Simulation summary

DFT (PBE) gives InGaAlP3 [Cc] an electron effective mass m* of 0.12 mₑ.

PET-OMat-S (machine-learned potential) gives Fe2Co3Pt3 [#115] (+1.5% [001]/[100] shear strain) a strain energy of 1.323 meV per atom and a shearing stress (τ) of 2.221 GPa.

rigid-ion Morse (force field) gives cubic SrZrO3 [#221] (p = 5 GPa, initial space group Pmmm) a cell volume per atom of 14.0 Å3/atom. In experiments on SrZrO3 (Pnma) at ambient pressure, the volume is 13.79 Å³/atom (diffraction).

DFT (PBE) gives SiSn [P63/mmc] a density of states within about 0.2 eV of the Fermi energy of 0.513 states/eV per atom and a ΔE (vs. P-3m1 phase) of 144.6 meV per atom.